DFT results

crystal & symmetry & system & theory & volume [A^3/atom] & experiment \\
\hline
Ta₂Mo₃ & R-3m & - & r²SCAN & 16.5 & - \\
W₄Ti & R-3m & - & EAM (force field) & 16.3 & - \\
MgZnO2 & P4/mmm & - & PET-OMAD-S (machine-learned potential) & 9.5 & - \\
rock-salt CaTe & Fm-3m & at 4 GPa & PBEsol & 28.7 & CaTe (Fm-3m) at ambient pressure: volume 31.93 Å³/atom (diffraction) \\
NaIn₂ & P6₃/mmc & - & PET-MAD-S 1.6 (machine-learned potential) & 26.2 & - \\
Ruddlesden-Popper Ba₂SnO₄ & - & - & PET-OMat-S (machine-learned potential) & 17.1 & volume 16.17 Å³/atom (diffraction) \\
Ta₂VN₃ & P-62m & - & r²SCAN & 10.8 & - \\
LuAu₂ & I4/mmm & - & r²SCAN & 19.8 & - \\